{"compound": "Sr2SnMoO6", "space_group": "P21/c", "system": "(010) surface, ending in half a plane of O over half a plane of O and Sr2SnMoO2", "method": "r2SCAN", "surface energy [J/m²]": 0.38}
{"compound": "CsCl-type LaIn", "system": "(100) surface plane, terminated by La over In and, on the other side, terminated by In over La", "method": "r2SCAN", "mean surface energy [J/m²]": 1.11, "mean tensile surface stress averaged over directions [N/m]": 0.8}
{"compound": "triclinic C8H11NO7", "space_group": "P-1", "system": "(10-1) surface plane, terminated by H over H2O, from the bulk band edges", "method": "r2SCAN+rVV10", "electron affinity [eV]": 3.40}
{"compound": "rhombohedral KNdS2", "space_group": "R-3m", "system": "H(i)", "method": "r2SCAN+rVV10 with HSE06 band edges", "remark": "4f levels left out", "transition level above valence band (+1/-1) [eV]": 2.04, "transition level below conduction band (+1/-1) [eV]": 1.08}
{"compound": "Zn3Se2S", "space_group": "Cc", "system": "S on Zn's site, site 4a at 0.02 0.42 0.01", "method": "HSE06", "transition level above valence band (-1/-2) [eV]": 1.84, "transition level below conduction band (-1/-2) [eV]": 0.84}
{"compound": "tetragonal thorium nitride bromide (ThNBr)", "space_group": "P4/nmm", "system": "Nb(Th)", "method": "r2SCAN+rVV10 with HSE06 band edges", "transition level above valence band (+1/0) [eV]": 1.83, "transition level below conduction band (+1/0) [eV]": 1.79, "transition level above valence band (0/-1) [eV]": 3.33, "transition level below conduction band (0/-1) [eV]": 0.29}
{"compound": "tetragonal SrZnAsF", "space_group": "P4/nmm", "system": "As(F)", "method": "r2SCAN with HSE06 band edges", "emission width at 300 K (electron capture at charge +1) [eV]": 0.34}
{"compound": "rhombohedral Sc3GaO6", "space_group": "R-3", "system": "(14-50) surface plane, terminated by O over Sc3O5, from the bulk band edges", "method": "r2SCAN", "electron affinity [eV]": 1.37}
{"compound": "α-trilithium borate", "system": "Be(B)", "method": "r2SCAN with HSE06 band edges", "remark": "further charges may be stable", "emission width at 300 K (electron capture at charge 0) [eV]": 0.87}
{"compound": "ZnInGaTeSe3", "space_group": "P1", "system": "(001) surface, ending in half a plane of Ga over 2 Se, from the bulk band edges", "method": "HSE06", "electron affinity [eV]": 4.53}
{"compound": "tetragonal MgCdGe2As4", "space_group": "I-4", "system": "V(As)", "method": "r2SCAN+rVV10 with HSE06 band edges", "emission width at 300 K (electron capture at charge 0) [eV]": 0.24}
{"compound": "K2Hg7", "space_group": "P-3m1", "system": "(0001) surface, ending in half a plane of Hg over K", "method": "r2SCAN", "outer atoms move out from slab middle (Hg) [Å]": -0.20}
{"compound": "NdGa3(BO3)4", "space_group": "R32", "system": "N on O's site, site 9e at 0.59 0 0.5", "method": "HSE06", "remark": "further charges may be stable; 4f levels left out", "transition level above valence band (0/-1) [eV]": 2.26, "transition level below conduction band (0/-1) [eV]": 4.38}
{"compound": "molybdic oxide-II", "space_group": "P21/m", "method": "r2SCAN+rVV10", "energy of formation [eV per atom]": -2.07, "observed": "MoO3 (Pnma): formation enthalpy = -745.3 kJ/mol (298 K, Kubaschewski thermochemical tables)"}
{"compound": "rhombohedral AgCu3O2", "space_group": "R-3m", "system": "Sr(Ag)", "method": "HSE06", "remark": "further charges may be stable", "transition level above valence band (+1/0) [eV]": 1.78, "transition level below conduction band (+1/0) [eV]": 0.17}
{"compound": "orthorhombic TaRhTe4", "space_group": "Pmn21", "method": "r2SCAN+rVV10", "nearest neighbours (Rh–Te) [Å]": 2.64, "nearest neighbours (Ta–Te) [Å]": 2.64}
{"compound": "C22H34Co2N2O20", "space_group": "P-1", "system": "(10-1) surface, ending in CoO2 over H, from the bulk band edges", "method": "r2SCAN+rVV10", "electron affinity [eV]": 3.55}
{"compound": "zinc blende aluminium arsenide", "space_group": "F-43m", "system": "migration of the magnesium interstitial, q = +2", "method": "r2SCAN", "migration barrier (in all three dimensions) [eV]": 1.07}
{"compound": "cubic diamond (carbon)", "system": "nearest-neighbor B(C)–Mg(C) pair", "method": "r2SCAN", "transition level above valence band (+1/0) [eV]": 0.88, "transition level above valence band (0/-1) [eV]": 1.70, "transition level above valence band (-1/-2) [eV]": 3.49}
{"compound": "orthorhombic zirconium trisulphide (ZrS3)", "space_group": "Cmcm", "system": "P(S), 8g site at (0.2, 0.91, 0.25)", "method": "r2SCAN+rVV10 with HSE06 band edges", "transition level above valence band (0/-1) [eV]": 1.18, "transition level below conduction band (0/-1) [eV]": 0.64}
{"compound": "orthorhombic Ca3In2As4", "space_group": "Pnnm", "system": "O(As), 4g site at (0.26, 0.57, 0)", "method": "r2SCAN+rVV10 with HSE06 band edges", "zero phonon line (hole capture at charge 0) [eV]": 0.47, "relaxation energy (hole capture at charge 0) [eV]": 0.61, "mean phonon energy (hole capture at charge 0) [meV]": 16, "lower bound on the Huang Rhys factor (hole capture at charge 0)": 39.3, "classical barrier to nonradiative capture (hole capture at charge 0) [eV]": 0.01}
{"compound": "baddeleyite (zirconium oxide)", "system": "Ba(Zr)", "method": "HSE06", "remark": "the host may rearrange around Ba_Zr(0)", "net spin moment (charge 0) [μB]": 0}
{"compound": "tetragonal V8N", "space_group": "P42/mnm", "system": "(210) surface plane, terminated by V (out of 3 V) over V, N and 3 V and, on the other side, terminated by V over 2 V (out of 3 V) and 2 V", "method": "r2SCAN", "mean surface energy [J/m²]": 2.89, "mean tensile surface stress averaged over directions [N/m]": 2.9}
{"compound": "monoclinic TaW", "space_group": "C2/m", "system": "(310) surface plane, terminated by TaW over TaW", "method": "r2SCAN", "work function [eV]": 4.81}